According to SCAN, Ba2Sr2SnS5 (Cm) (remark: doubtful) has an optical reflectance for 589 nm light of 21.84 % and an extinction coefficient k at 589 nm of 1.192.

According to r2SCAN, Au2BaGa2Hf(11-20) (#187) (8.9 Å film) has an electron work function of 3.53 eV.

According to HSE06, AlFeHfPt(110) (#216) (6.6 Å film) has a DOS spin polarization near EF of -16.19 % and a largest atomic spin magnetic moment of 2.785 Bohr magnetons.

At the vdW-DF2 level, Zr_Ta in C2In2TaTi3 (#156) (1 in 4) (remark: doubtful: it includes the strain energy of another functional's geometry) shows a substitution energy of -0.62 eV.

At the PET-MAD-S 1.6+D3(BJ) (machine-learned potential) level, Al2GaN5Sc2 (#12) shows a K0 of 233 GPa.

According to HSE06, F6Na2Th(10-10) (#150) (20.7 Å film) has an ionization potential (IP) of 9.40 eV.

At the r2SCAN level, L12 Rh3Ti(111) (6.6 Å film) shows a mean NN distance of 2.624 Å, a film thickness measured between the outermost atomic centers of 4.306 Å and a minimum atomic pair distance r_min of 2.591 Å.

At the HSE06+D3 level, an ultrathin sheet of BrHIY (#160) (2 layers) shows a calculated Eg^dir of 4.271 eV.

According to r2SCAN+rVV10, Cl_Br (2-fold site) in Br3PbTl (#63) (1 in 18) (remark: doubtful: it includes the strain energy of another functional's geometry) has a substitution energy of -0.18 eV.

At the r2SCAN level, AgAu (#187) shows a near-Fermi-level density of states (DOS, window half-width ≈ 0.4 eV) of 0.270 states/eV per atom.

According to PBEsol, full-Heusler Fe2SiTi(110) (6.0 Å film) (remark: doubtful) has an electron work function of 4.58 eV.

At the PBEsol level, a slab model of the (010) surface of InNb2Ti2 (about 11 Å thick (on the ordered crystal's own axes), with Sn for the outermost In) shows an electron work function of 4.25 eV.

At the rev-vdW-DF2 level, the (111) surface of Mn3Ir (Pm-3m) (8.2 Å film) (remark: doubtful: it includes the strain energy of another functional's geometry) shows a surface energy per unit area of 2.69 J/m².

At the HSE06 level, β-zinc diphosphide shows a calculated largest Eg near the Fermi energy of 1.459 eV and a calculated gap between the highest occupied and lowest unoccupied levels of 1.459 eV. When ZnP2 (P21/c) is measured, the band gap is 1.6 eV (beta, monoclinic, exciton optical spectroscopy).

At the r2SCAN level, GeLaZn (#119) shows a stiffness matrix element C33 of 168.0 GPa, a stiffness matrix element C44 of 55.98 GPa, a Poisson's ratio νH in the Hill approximation of 0.204, a speed of sound (longitudinal, polycrystalline) of 4.722 km/s, a speed of sound (shear waves, polycrystal) of 2.879 km/s and a Debye temperature from elastic wave velocities of 332.4 K.

According to PBEsol, Ga3RhSi2Y3 (#157) has a near-Fermi-level density of states (DOS, window half-width ≈ 0.4 eV) of 0.312 states/eV per atom.